DFT results

LDA predicts that CdMnSe2 (Pm) (+1% biaxial strain in the (100) plane) has a largest atomic spin magnetic moment of 4.506 μ_B, an E(ε) − E(0) of 1.362 meV atom⁻¹ and a direction-averaged in-plane stress σ_ip (positive for tension) of 0.872 GPa.
SevenNet-l3i5+D3(BJ) (machine-learned potential) predicts that LiPO3 (lithium metaphosphate) (R3m, #160) has a lowest optical phonon frequency at Γ (imaginary shown as negative) of -72.49 cm^-1.
In the lab, unstrained BiNbO4 (Pnna) shows a band gap of 3.08 eV (powder, diffuse reflectance). WC predicts that BiNbO4 (bismuth niobate) (Pnna, #52) (+3% [100]/[010] shear strain) has a calculated bandgap energy of 2.9 eV.
PBE gives TiGeO4 (Cmmm, #65) (remark: doubtful) a direction-averaged optical dielectric constant of 6.032 and a n_avg (long-wavelength limit, mean over directions) of 2.456.
PBEsol predicts that Fe3Co (Cmmm) (+0.8% uniaxial strain along [100]) has a cell length a of 2.807 Å, a b of 3.953 Å, a unit cell dimension c of 7.908 Å, a ρ_calc of 8.572 g cm⁻³, a mean nearest-neighbour distance of 2.416 Å and a shortest bond length from Fe to its first coordination sphere of 2.414 Å.
When unstrained Si3N4 (P63/m) is measured, the volume is 10.39 Å³/atom (150 K, diffraction). GFN1-xTB (tight binding) gives willemite-II silicon nitride (I-43d, #220) (-0.75% [111] uniaxial strain) a volume per atom of 10 Å³/atom.
HSE06@PBE gives NaAlTe2 (sodium aluminum telluride) (I4/mcm, #140) (biaxial ε_∥ = -0.5%, (001) plane) a calculated bandgap energy of 1.9 eV.
PBE predicts that CsB2C6 (Amm2, #38) (-0.8% [010] uniaxial strain) has a distance from C to its farthest first-shell neighbor of 1.538 Å and a mean transverse normal strain of 0.140 %.
Experimentally, CaCr2O4 (Pnma) has a formation enthalpy of -1830 kJ/mol, or -2.71 eV/atom (298 K, thermochemical tables). PBE+U predicts that CaCr2O4 (calcium chromite) (Pnma, #62) has a formation energy from the elements of -2.7 eV per atom.
r2SCAN+rVV10 gives Co3Cu3Sn2 intermetallic (R3m, #160) a magnetic moment of 0.6 μB/atom.
PET-MAD-S 1.6 (machine-learned potential) predicts that Cs4SnWCl12 (cesium tin tungsten chloride) (P4/mmm, #123) has a G_VRH of 6.79 GPa, a modulus of elasticity (Hill average) of 16.98 GPa, an elastic stiffness c11 of 21.83 GPa, an elastic stiffness c12 of 4.34 GPa, an elastic stiffness c13 of 8.35 GPa and an elastic stiffness c33 of 16.40 GPa.
PBEsol gives PbZrO3 (Amm2) (-3% biaxial strain in the (100) plane) an E(ε) − E(0) of 23.93 meV atom⁻¹ and a direction-averaged in-plane stress σ_ip (positive for tension) of -9.538 GPa.